DFT results

When the manganese vanadium phosphide MnVP2 (P-3m1) is calculated with PET-OMat-S (machine-learned potential), the average volume per atom is 12.8 Å³ per atom.
When Ga2O3 (C2/m) is measured, the volume is 10.44 Å³/atom (273 K, diffraction). We ran MACE-MPA-0+D3(BJ) (machine-learned potential) on beta-Ga2O3 (C2/m) and found that its average volume per atom is 10.7 Å³ per atom.
We ran PBE+D3(BJ) on SnTiSSe3 (P3m1) and found that its average volume per atom is 22.7 Å³ per atom.
When the lanthanum yttrium titanium oxide LaYTi2O6 (P4/mmm) is calculated with SevenNet-0 (machine-learned potential), the average volume per atom is 12.1 Å³ per atom.
Experimentally, unstrained PbGeO3 (R-3) has a volume of 17.08 Å³/atom (293 K, diffraction). When PbGeO3 (Pm-3m) (+2% uniaxial strain along [001]) is calculated with vdW-DF-cx, the average volume per atom is 11.8 Å³ per atom.
When Hf2ZrSe6 (P-3m1) is calculated with PET-OMat-S+D3(BJ) (machine-learned potential), the average volume per atom is 24.3 Å³ per atom.
When the cesium indium telluride CsInTe3 (P21/c) is calculated with PBEsol, the average volume per atom is 40.6 Å³ per atom.
We ran PBE+U on Pb2NiB2O6 (P21/c) and found that its average volume per atom is 13.4 Å³ per atom.
We ran PBE on W3Re (P2/m) (-1% biaxial strain in the (001) plane) and found that its average volume per atom is 15.7 Å³ per atom.
In experiments on unstrained NaNO2 (Imm2), the volume is 13.92 Å³/atom (diffraction). When NaNO2 (Imm2) (+2% uniaxial strain along [010]) is calculated with PBE+D3, the average volume per atom is 13.6 Å³ per atom.
Experiment gives RbI (Fm-3m) a volume of 49.21 Å³/atom (diffraction). We ran PET-OMAD-S (machine-learned potential) on B2 RbI and found that its average volume per atom is 41.2 Å³ per atom.
We ran PBE on intermetallic FePtPdNi (Pmm2) and found that its average volume per atom is 13.7 Å³ per atom.
We ran PBEsol on the copper vanadium sulfide CuV2S4 (Fd-3m) (under 3 GPa) (remark: doubtful: the run may have ended in a false, metastable or unconverged electronic or spin state) and found that its average volume per atom is 16.0 Å³ per atom.
We ran MACE-MPA-0 (machine-learned potential) on the titanium nickel silicide Ti7NiSi8 (Cm) (biaxial ε∥ = -0.8%, (100) plane) and found that its average volume per atom is 14.4 Å³ per atom.
We ran r2SCAN on the lithium iron zirconium oxide LiFeZr2O6 (Pmm2) (under 8 GPa) and found that its average volume per atom is 11.9 Å³ per atom.
We ran BLYP on ordered Sn0.25Si0.75 (R-3m) and found that its average volume per atom is 25.7 Å³ per atom.
We ran EAM (force field) on intermetallic Fe2PdPt3Ni2 (Pmmm) and found that its average volume per atom is 12.8 Å³ per atom.
In the lab, Tb2FeSi2 (C2/m) shows a volume of 19.24 Å³/atom (diffraction). We ran PBE on the terbium iron silicide Tb2FeSi2 (C2/m) and found that its average volume per atom is 19.1 Å³ per atom.
We ran PBEsol on LaScSi2O7 (C2) (at 4 GPa) and found that its average volume per atom is 12.3 Å³ per atom.
When Cd2ZnSeTe2 (P3m1) is calculated with PET-OMAD-S (machine-learned potential), the average volume per atom is 30.1 Å³ per atom.
We ran PBE on intermetallic Mg3Tm3Cr8 (Immm) and found that its average volume per atom is 18.6 Å³ per atom.
We ran r2SCAN on intermetallic MoCu (P4/mmm) and found that its average volume per atom is 13.6 Å³ per atom.
We ran PBE on the magnesium silver germanide Mg2AgGe (F-43m) and found that its average volume per atom is 19.6 Å³ per atom.
We ran SCAN on the indium gallium antimonide In2GaSb3 (I-4m2) and found that its average volume per atom is 32.7 Å³ per atom.
We ran PBE on Sr3ZrTi2O9 (P4/mmm) and found that its average volume per atom is 13.0 Å³ per atom.
When the scandium indium aluminum nitride ScInAlN3 (I4mm) is calculated with SevenNet-0 (machine-learned potential), the average volume per atom is 11.2 Å³ per atom.
We ran PBE+U on CsPdCrF6 (Imma) and found that its average volume per atom is 17.3 Å³ per atom.
In the lab, CaSi2 (P-3m1) shows a volume of 22.25 Å³/atom (diffraction). We ran PET-MAD-S 1.6 (machine-learned potential) on 3R-CaSi2 (R-3m) (started as R-3m (form 1)) and found that its average volume per atom is 22.4 Å³ per atom.
We ran revPBE+D3(BJ) on BiSbTe3 (R3m) and found that its average volume per atom is 31.9 Å³ per atom.
We ran Stillinger-Weber (force field) on HgZnSTe (P3m1) (biaxial ε∥ = -0.75%, (0001) plane) and found that its average volume per atom is 26.4 Å³ per atom.
We ran PBE on SnSi2Ge3 (I-4m2) (biaxial ε∥ = +3%, (001) plane) and found that its average volume per atom is 25.2 Å³ per atom.
We ran PBE+D3 on SnSSe (P2/m) (+1% uniaxial strain parallel to [001]) and found that its average volume per atom is 25.1 Å³ per atom.